DFT results

## Mn3TeO6 (space group R-3), -1% uniaxial strain along [11-20]
PBEsol results
magnetic moment per atom: 1.5 μB/atom

## Ca1 Fe4 Hf1 (space group P-6m2, No. 187), in the ferromagnetic phase
PBEsol results
magnetic moment per atom: 0.9 μB/atom

## Co1 Mg1 O2 (space group Pmc2_1, No. 26)
PBE results
remark: not the ground state
magnetic moment per atom: 0.8 μB/atom

## Co4 Ga1 Ge3 (space group R3, No. 146)
r2SCAN results
magnetic moment per atom: 0.4 μB/atom

## Co1 Cu1 (space group Cmmm, No. 65)
TPSS results
magnetic moment per atom: 0.8 μB/atom

## Al1 O6 Ti1 Y2 (space group P4/mmm, No. 123)
r2SCAN results
magnetic moment per atom: 0.1 μB/atom

## O4 Ta1 V1 (space group Cmmm, No. 65), lattice parameters set to TaNbO4 values
PBE results
magnetic moment per atom: 0.3 μB/atom

## Fe1 H2 Zr1 (space group Cmcm, No. 63)
r2SCAN results
magnetic moment per atom: 0.0 μB/atom

## Mn3Fe2Ni5 (space group P4/mmm), +0.75% biaxial strain in the (001) plane
LDA results
magnetic moment per atom: 1.9 μB/atom

## As3 Mn4 Na4 P1 (space group Pmm2, No. 25)
PBE results
magnetic moment per atom: 0.5 μB/atom

## Ca1 Cr1 La2 O6 (space group R-3, No. 148)
PBE results
magnetic moment per atom: 0.2 μB/atom

## Ge1 Mn2 O4 (space group Fd-3m, No. 227)
PBEsol results
remark: not the ground state
magnetic moment per atom: 1.4 μB/atom

## Hf1 Nb2 O8 Ti1 (space group Cmm2, No. 35), (010) plane strained biaxially by +4.5%, remaining dimensions unchanged
LDA results
magnetic moment per atom: 0.2 μB/atom

## perovskite RbMnF3 (space group Pm-3m, No. 221)
LDA+U results
magnetic moment per atom: 0.0 μB/atom

## Co1 Fe1 Ni2 (space group R-3m, No. 166), -1.5% isotropic strain within the (0001) plane
r2SCAN results
magnetic moment per atom: 1.5 μB/atom

## S6 Sn2 V1 (space group P-3m1, No. 164)
LDA (VWN) results
magnetic moment per atom: 0.1 μB/atom

## S3 Se1 V2, nanosheet, biaxial in-plane strain ε = +4%
PBEsol results
magnetic moment per atom: 0.3 μB/atom

## Heusler FeCo2Ge
PBEsol results
magnetic moment per atom: 1.3 μB/atom
measured: saturation moment per atom 1.425 μB (full-Heusler)

## Ca6 Mn5 O15 (space group R32, No. 155)
r2SCAN results
magnetic moment per atom: 0.0 μB/atom

## NiAs-type CrSb (space group P6_3/mmc, No. 194)
LDA results
magnetic moment per atom: 1.4 μB/atom

## RuMnO4 (space group C2/m)
r2SCAN results
magnetic moment per atom: 0.5 μB/atom

## Co1 Ge3 P3 (space group P2_1, No. 4)
PBE results
magnetic moment per atom: 0.0 μB/atom

## F7 Mn1 Pb1 Rb1 (space group Cmcm, No. 63)
r2SCAN results
magnetic moment per atom: 0.0 μB/atom

## Mn1 N1 (space group I4/mmm, No. 139)
r2SCAN+rVV10 results
magnetic moment per atom: 0.0 μB/atom